Computed values

r2SCAN meta-GGA run on BaFeO3 in P6_3/mmc finished: bulk modulus = 128 GPa; vs lab value: BaFeO3 (Pm-3m): bulk modulus = 120 GPa (powder X-ray diffraction in a diamond-anvil cell to 50 GPa)
r2SCAN meta-GGA run on CaGeN2 in I-42d finished: bulk modulus = 126 GPa